Computed values

1. Ti3N4 (R-3m): r²SCAN cell volume per atom 9.9 A^3/atom
2. BaSrZn$_3$O$_5$ (Amm2, No. 38): LDA cell volume per atom 14.1 A^3/atom
3. Ti$_5$Pb (P2/m, No. 10): r²SCAN cell volume per atom 18.2 A^3/atom
4. InGa$_5$NP$_4$As (R3, No. 146): GFN1-xTB (tight binding) cell volume per atom 21.4 A^3/atom
5. Ru$_2$Pt (P-6m2, No. 187): HSEsol cell volume per atom 13.6 A^3/atom
6. Li$_2$Al$_2$SSe$_3$ (C2, No. 5): rVV10+U cell volume per atom 22.6 A^3/atom
7. In2Ga2AlN5 (R3m): BEEF-vdW cell volume per atom 13.3 A^3/atom
8. ZrGa (P4/mmm, No. 123): r²SCAN cell volume per atom 18.7 A^3/atom [experiment: ZrGa (I41/amd): volume 19.20 Å³/atom (diffraction)]
9. Sr$_2$CaInN$_3$ (P4/mmm, No. 123): SevenNet-l3i5 (machine-learned potential) cell volume per atom 19.7 A^3/atom
10. Cu$_2$CdSnS$_2$Te$_2$ (C2, No. 5): r²SCAN cell volume per atom 25.4 A^3/atom
11. CaTlO$_6$I (P312, No. 149): r²SCAN cell volume per atom 14.1 A^3/atom
12. 2H delafossite YCuO$_2$: SevenNet-l3i5 (machine-learned potential) cell volume per atom 15.7 A^3/atom
13. WRuRhPt (Pmmm, No. 47): r2SCAN+SOC cell volume per atom 14.4 A^3/atom
14. Mg2Zr2Zn (I4/mmm): r²SCAN cell volume per atom 20.6 A^3/atom
15. KAgF2 (R-3m): r²SCAN cell volume per atom 21.1 A^3/atom
16. Sr$_6$S$_5$Te (C2/m, No. 12): HSE cell volume per atom 29.1 A^3/atom